Computed values

Calculations on the (100) surface plane of TlFeS2 [C2/m] (thickness t = 5.0 Å) with mBEEF yield a magnetic moment per atom of 0.75 μB per atom.
Calculations on the (11-20) surface plane of Pd2NiAu [R-3m] (thickness t = 8.3 Å) with AM05 yield a magnetic moment per atom of 0.34 μB per atom.
Calculations on a (110)-oriented film of IrCo2Al (about 7 Å thick, with silver in place of the outermost aluminum) with r2SCAN yield a magnetic moment per atom of 1.10 μB per atom.
Calculations on the (11-20) surface plane of PtNi2Cu3 [P3m1] (thickness t = 3.9 Å) with HSE06 yield a magnetic moment per atom of 0.39 μB per atom.
Calculations on the (110) surface plane of HfIrCoIn [F-43m] (thickness t = 6.7 Å) with PBEsol+SOC (remark: doubtful: the cells may be in different spin or electronic states, so their differences needn't come from the stated change) yield a magnetic moment per atom of 0.02 μB per atom.
With WC, we obtain for the (100) surface plane of Hf2TiCrN4 [I-4m2] (thickness t = 6.6 Å) a magnetic moment per atom of 0.40 μB per atom.
With r2SCAN, we obtain for Co2PtNi8 [C2/m] a magnetic moment per atom of 0.90 μB per atom.
With HSE12s, we obtain for the (100) surface plane of B19 TiAu (thickness t = 18.4 Å) (remark: doubtful: the cells may be in different spin or electronic states, so their differences needn't come from the stated change) a magnetic moment per atom of 0.80 μB per atom.
Calculations on the (010) surface of Zr6FeCo5 [Cmmm] (20.0 Å film) with r2SCAN+rVV10 yield a magnetic moment per atom of 0.35 μB per atom.
With PBEsol, we obtain for Fe5CoAu2N2 [I4/mmm] a magnetic moment per atom of 1.31 μB per atom.
Calculations on a 2D sheet of Mg2VBr6 [C2/m] (number of layers: 2) with LDA yield a magnetic moment per atom of 0.33 μB per atom.
With HSE06, we obtain for the (101) surface plane of Cr2CoB2 [P4/mbm] (thickness t = 7.8 Å) a magnetic moment per atom of 1.20 μB per atom.
Calculations on the (110) surface of CrIr2Zn [P4/mmm] (5.8 Å film) with MS-B86bl yield a magnetic moment per atom of 0.55 μB per atom.
With HSE06, we obtain for the (001) surface plane of CrAu8Ag2 [P-1] (thickness t = 7.6 Å) (remark: not the ground state) a magnetic moment per atom of 0.41 μB per atom.
Calculations on a (11-20)-oriented film of Fe3CoNi (thickness ≈ 7 Å) with r2SCAN (remark: not the ground state) yield a magnetic moment per atom of 2.26 μB per atom.
With r2SCAN, we obtain for the (110) surface plane of Ti2CrCo [P4/mmm] (thickness t = 8.4 Å) a magnetic moment per atom of 0.60 μB per atom.
Calculations on the (110) surface plane of Co4Ga3Ge [P4/mmm] (thickness t = 8.0 Å) with r2SCAN yield a magnetic moment per atom of 0.35 μB per atom.
With HSE06, we obtain for Fe3Ni4Al [I4/mmm] (remark: doubtful: the cells may be in different spin or electronic states, so their differences needn't come from the stated change) a magnetic moment per atom of 1.39 μB per atom.
With r2SCAN, we obtain for fct FePt a magnetic moment per atom of 1.78 μB per atom. In experiments on it, the net moment is 1.7 μB/atom.
Calculations on the (11-20) surface plane of TaCrAlC [P-6m2] (thickness t = 7.4 Å) with N12 yield a magnetic moment per atom of 0.32 μB per atom.
Calculations on a (0001) film of Pt2Au (about 14 Å thick ({111} on the underlying cubic axes), with Ni for the outermost Pt) with HSE06 yield a magnetic moment per atom of 0.37 μB per atom.
Calculations on SrIrCuO5 [C2/c] with HSE06 yield a magnetic moment per atom of 0.25 μB per atom.
With HSE06, we obtain for the (10-10) surface plane of GdAgSi [P-62m] (thickness t = 18.1 Å) a magnetic moment per atom of 2.35 μB per atom.
Calculations on the (001) surface plane of GdBiO4 [P2_1/c] (thickness t = 11.6 Å) with BEEF-vdW yield a magnetic moment per atom of 1.17 μB per atom.
Calculations on the (001) surface of Fe8Sn [I4/mmm] (7.1 Å film) with r2SCAN yield a magnetic moment per atom of 2.49 μB per atom.
Calculations on Fe2Pt2Ni3 [I4/mmm] with BEEF-vdW yield a magnetic moment per atom of 1.13 μB per atom.
With PBEsol, we obtain for the (110) surface of Mn5Co2 [C2/c] (7.9 Å film) (remark: doubtful) a magnetic moment per atom of 0.04 μB per atom.
With rMS-RPBEl, we obtain for the (100) surface plane of orthorhombic GdCrO3 (thickness t = 11.0 Å) (remark: not the ground state) a magnetic moment per atom of 2.00 μB per atom.
Calculations on FeCo3Ni3 [P6_3/m] with PBEsol yield a magnetic moment per atom of 1.33 μB per atom.
With HISS, we obtain for La2CoNiO5 [P-1] a magnetic moment per atom of 0.33 μB per atom.
Calculations on the (110) surface plane of Sc5MnCu4 [P4/mmm] (thickness t = 9.0 Å) with HISS yield a magnetic moment per atom of 0.24 μB per atom.
Calculations on CrBr2 [P4_2/mnm] with vdW-DF-cx yield a magnetic moment per atom of 1.33 μB per atom.